formula	space group	measured	functional	volume per atom [Å³/atom]
Ti4Ta2Sn3C4	R3m	-	r²SCAN	14.5
VFeMn2N4	P4/mmm, tetragonal	-	r²SCAN	9.1
AlTi3Si2	Pnma, orthorhombic	-	r²SCAN	15.4
Sn2Ti3C2	R-3m, rhombohedral	-	r²SCAN	16.0
LiNbO3-type NiPbO3	-	-	r2SCAN+U	11.8
ThCaSi2	C2/c, monoclinic	-	r²SCAN	24.0
Ba3Si2Se2	P21/m	-	r²SCAN	34.8
Ni5Co2	C2/c, monoclinic	-	r²SCAN	10.6
HgBeTe2	I-42d	-	r2SCAN+rVV10	27.8
A-type Y2O3	P-3m1, trigonal	Y2O3 (Ia-3): volume 14.87 Å³/atom (diffraction)	r²SCAN	13.5
Cu2ThAs2	P-3m1, trigonal	-	r2SCAN+rVV10	19.6
TaAlO4	I41md, tetragonal	TaAlO4 (C2/m): volume 11.73 Å³/atom (diffraction)	DFT-LDA	10.1
MoScO3	R-3, rhombohedral	-	r2SCAN+U	11.9
Ga5Cd10Cu4LiS20	P2, monoclinic	-	r²SCAN	22.0
Cu2Ca8O9	C2/m, monoclinic	-	r²SCAN	13.7
Al4Y5Li5Si2P4N20	I-4, tetragonal	-	r²SCAN	10.8
AlAsO3	C2/c, monoclinic	-	r2SCAN+rVV10	10.8
V57Te7	Im-3m, cubic	-	r²SCAN	13.9
V12TiN3	P-1, triclinic	-	r²SCAN	12.0
Ba2PO4I	Pbca, orthorhombic	-	r2SCAN+rVV10	22.3
Mo3GaSi5	Fmm2	-	r²SCAN	13.7
GaAl3SbAs3	Pmm2	-	HSE	24.4
LiGaSe2	I-42d	LiGaSe2 (Pna21): volume 22.98 Å³/atom (diffraction)	r2SCAN+rVV10	23.0
SrBe4O5	P321	-	r²SCAN	9.7